Calculated properties

MgCoZn4O6 (P3) was studied in PBEsol+SOC, where its net spin moment equals 0.25 μB/atom.
Within r2SCAN meta-GGA, YCo3Ni2 (P6/mmm) (spins up-up-down) is found to have a net spin moment of 0.41 μB/atom.
Within MS-B86bl, BaOsSbO6 (P312) is found to have a net spin moment of 0.33 μB/atom.
Within WC, ErTiSi (P4/nmm) (biaxial ε_∥ = +2.4%, (110) plane) is found to have a net spin moment of 0.91 μB/atom.
Within r2SCAN meta-GGA, FeCoNi6 (Cmcm) (+0.5% biaxial strain in the (010) plane) is found to have a net spin moment of 1.17 μB/atom.
As measured, CoPd (Fm-3m) has a saturation moment per atom of 1.16 μB (extrapolated to 0 K and infinite field, magnetic induction). Within DFT (PBEsol), CoPd (R-3m) is found to have a net spin moment of 1.07 μB/atom.
Fe3Co4Si2 (P-3m1) was studied in EV93, where its net spin moment equals 1.40 μB/atom.
Ta2Mn3Al (P4/mmm) (biaxial ε_∥ = -3.6%, (110) plane) was studied in DFT (PBEsol), where its net spin moment equals 0.26 μB/atom.
Na3Mn2BiO6 (C2/m) was studied in r2SCAN meta-GGA, where its net spin moment equals 0.00 μB/atom.
Zr2CrMnCo2 (Cmcm) (biaxial ε_∥ = +3%, (100) plane) was studied in DFT (PBEsol) (remark: doubtful), where its net spin moment equals 0.12 μB/atom.
Within DFT (PBEsol), RuNb2Cr2N5 (Imm2) is found to have a net spin moment of 0.46 μB/atom.
H4Pb2CuO4I2 (P4mm) was studied in PBEsol+U, where its net spin moment equals 0.08 μB/atom.
Within DFT-LDA, MnCd2Bi3S6 (C2/m) (constrained to the MnCo2Bi3S6 lattice) is found to have a net spin moment of 0.24 μB/atom.
MnNbZn4 (F-43m) was studied in TASK, where its net spin moment equals 0.07 μB/atom.
CoCu5 (P4/mmm) was studied in DFT (PBEsol), where its net spin moment equals 0.28 μB/atom.
Within HSE06 hybrid DFT, CoRu5Sn6 (C2/m) (biaxial ε_∥ = +2.4%, (001) plane) is found to have a net spin moment of 0.44 μB/atom.
Within vdW-DF-cx, LaCoRhPt3 (Imma) (remark: not the ground state) is found to have a net spin moment of 0.27 μB/atom.
Within optPBE-vdW, MnFe5Co2 (I4/mmm) is found to have a net spin moment of 2.10 μB/atom.
Within DFT (PBEsol), TaV5O12 (C2/m) is found to have a net spin moment of 0.33 μB/atom.
Within DFT (PBEsol), TiMoCo3Pt3 (P-4m2) (biaxial ε_∥ = -0.75%, (001) plane) is found to have a net spin moment of 0.35 μB/atom.
Within OFR2, Ta2WVS8 (P3m1) (remark: doubtful) is found to have a net spin moment of 0.13 μB/atom.
Within B1WC, La3CoAlS7 (P63) (spins ferromagnetic) is found to have a net spin moment of 0.25 μB/atom.
Within DFT (PBEsol), AlB2-type chromium diboride (-0.5% [0001] uniaxial strain) is found to have a net spin moment of 0.00 μB/atom.
In the lab, unstrained Ba2ReNiO6 (Fm-3m) shows a saturation moment per atom of 0.1 μB. Within r2SCAN meta-GGA, Ba2ReNiO6 (Fm-3m) (constrained to the Ba2UNiO6 lattice) is found to have a net spin moment of 0.29 μB/atom.
Within LDA+SOC, NpAl3 (Pm-3m) (+4.5% uniaxial strain along [110], other dimensions held) (remark: not the ground state) is found to have a net spin moment of 0.81 μB/atom.
GdOH (R-3m) was studied in DFT (PBEsol), where its net spin moment equals 2.33 μB/atom.
RbGdSeS (P2/m) was studied in DFT (PBEsol), where its net spin moment equals 1.75 μB/atom.
Within DFT-LDA, TiMn2Ga5 (I4/mmm) is found to have a net spin moment of 0.61 μB/atom.
PdCoPt4 (Pmmm) was studied in r2SCAN meta-GGA, where its net spin moment equals 0.65 μB/atom.
Within PBEsol+SOC, MnN2Se2 (C2/m) (spins parallel) is found to have a net spin moment of 0.54 μB/atom.
ZrNbCoSi2 (I-4m2) was studied in DFT-LDA, where its net spin moment equals 0.25 μB/atom.
Fe5Ir (Amm2) (strained +0.75% in shear between [100] and [001]) was studied in HSE06 hybrid DFT (remark: doubtful), where its net spin moment equals 2.48 μB/atom.